Calculated properties

The (111) surface plane of Cs₃IO₅ [Cmcm] was studied in DFT-r2SCAN, where its IP equals 3.59 eV.
Fe2BeSi [Fm-3m] (no spin) was studied in DFT-r2SCAN, where its volumetric mass density equals 6.51 g/cm³, its cohesive energy of the solid equals 4.58 eV atom⁻¹ and its density of states at the Fermi level equals 1.061 per eV per atom.
Within an independent-particle absorption spectrum (r2SCAN+U, shifted to HSE06's gap), tetragonal spinel manganese orthotitanate (gap: HSE06, wavelength: 589, thickness: 500) is found to have a calculated energy of the absorption threshold above the fundamental gap of 0.29 eV, a RI at 589 nm of 2.25 and an optical anisotropy Δn (589 nm) of 0.024.
CdInPS [R3m] was studied in DFT-r2SCAN, where its shear modulus equals 26 GPa and its elastic modulus (E) equals 68 GPa.
Within r2SCAN+rVV10, the (331) surface plane of ordered In₀.₈₇₅Al₀.₁₂₅As [F4̄3m] (remark: may be polar) is found to have a surface energy per unit area of 0.88 J/m^2.
Within r2SCAN+rVV10, RhGa15Ge4Sb8Te4 [Cm] is found to have a B0 of 56 GPa.
The (111) surface plane of Ti₃Cu₄Al₂ [Cmcm] was studied in DFT-r2SCAN, where its surface energy per unit area equals 2.08 J/m^2.
Within HSEsol, Ho₈Cr₇O₂₈(NO₄) [I222] is found to have a heat of formation of -2.54 eV atom⁻¹.
When BaCu2GeS4 (trigonal) is measured, the density is 4.43 g/cm³ (from lattice parameters, X-ray). Within DFT-r2SCAN, BaCu₂GeS₄ [P3₁21] is found to have a volumetric mass density of 4.46 g/cm³, a formation energy ΔEcp relative to the most competing phases of -3 meV per atom and a cohesive energy of the solid of 4.15 eV atom⁻¹.
Within DFT-r2SCAN, manganese dissolved at low concentration in Zr₁₅MnSi₁₆ [C2] (remark: with the Mn on Si) is found to have a dopant solution enthalpy ΔH_sol at the solid solubility limit of 0.92 eV.
Within DFT-r2SCAN, La₃Ag₄Sn₄ [Immm] is found to have a V/N of 25.4 Å³ per atom.
Within DFT-r2SCAN, Pd3Bi2Te2 [C2/m] is found to have a volumetric mass density of 9.77 g/cm³, a formation energy ΔEcp relative to the most competing phases of 35 meV per atom, a cohesive energy of the solid of 3.37 eV atom⁻¹ and a density of states at the Fermi level of 0.27 per eV per atom.
As measured, TiRhAs (Pnma) has a volume of 14.88 Å³/atom (diffraction). Within DFT-r2SCAN, TiRhAs [Pnma] is found to have a V/N of 14.9 Å³ per atom.
Experimentally, Tl2S (R-3) has a band gap of 1.0 eV (approximate). Within DFT-HSE06, thallium(I) sulfide [P3̄m1] is found to have a calculated E_gap of 0.00 eV.
ZnBeSi₂N₄ [P2₁] was studied in DFT-HSE06, where its calculated E_gap equals 5.89 eV.
TeSe3O [P1] was studied in r2SCAN+rVV10, where its volumetric mass density equals 4.94 g/cm³, its formation energy ΔEcp relative to the most competing phases equals 111 meV per atom and its cohesive energy of the solid equals 2.92 eV atom⁻¹.
Within r2SCAN+rVV10, Ag₃Hg₂Ga₃Te₈ [P4̄] is found to have a shear modulus of 16 GPa and an elastic modulus (E) of 43 GPa.
Within r2SCAN+U, Ba₇CuRu₁₆O₄₈ [Cm] (remark: the magnetic order is undecided) is found to have a maximum on-site magnetic moment of 1.57 μ_B and a μ0M of 0.01 T.
Within HSE06+D3, MgInBr₃ [Pnma] is found to have a magnetic moment per atom of 0.00 μB/atom.
MoRu₇ [P6̄m2] was studied in DFT-r2SCAN, where its magnetic moment per atom equals 0.00 μB/atom.
The (011̄5) surface plane of Ge₃Te₄ [R3̄m] was studied in DFT-r2SCAN, where its workfunction equals 4.57 eV.
Within optB86b-vdW, Ge₂Se₃ [P3̄1m] is found to have a heat of formation of -0.19 eV atom⁻¹.
Boron dissolved at low concentration in ScHf₅N₆ [C2/m] was studied in DFT-r2SCAN, where its N-site substitutional solution enthalpy of B equals -1.35 eV, its enthalpy of solution of B substituting for N at the solubility limit equals 0.17 eV and its change in supercell volume on replacing one nitrogen atom with boron equals 4.8 Å³.
The (105) surface of LiSc3O4 [I4/mmm] was studied in r2SCAN+rVV10, where its surface energy per unit area equals 1.68 J/m^2.
Hf₂₀V₂₀C₃₀F [C2/m] (nonmagnetic calculation) was studied in DFT-r2SCAN, where its calculated E_gap equals 0.00 eV.
Y₄UPd₁₅ [P4/mmm] was studied in DFT-r2SCAN, where its V/N equals 17.2 Å³ per atom.
Within r2SCANh, FeVMoO₇ [P1̄] is found to have a calculated E_gap of 3.28 eV.
Within DFT-PBEsol, Ce₄AsS₃ [I4/mmm] is found to have a shear modulus of 53 GPa and an elastic modulus (E) of 133 GPa.
NiC₆ON₂H₄Cl₂ [P2/c] was studied in r2SCAN+rVV10, where its shear modulus equals 12 GPa and its elastic modulus (E) equals 31 GPa.
Within DFT-r2SCAN, LiBiBr₄ [C2/m] is found to have a magnetic moment per atom of 0.00 μB/atom.
Within band alignment in G0W0 (on r2SCAN's bands), the (001) surface plane of bismuth tantalate [P1̄] (remark: about 0.5 eV less on a face of like energy) is found to have an electron injection barrier from CdTe at the most stable face (G0W0) of 1.76 eV.
Within DFT-r2SCAN, interstitial oxygen (Oᵢ) in Ba₃Y(BO₃)₃ [R3̄] is found to have a binding energy of a single interstitial O atom of -0.98 eV, an excess volume of the cell with one added O atom over the pristine cell of 11.4 Å³ and a change in total magnetic moment of the cell on adding one O atom of 0.00 μ_B.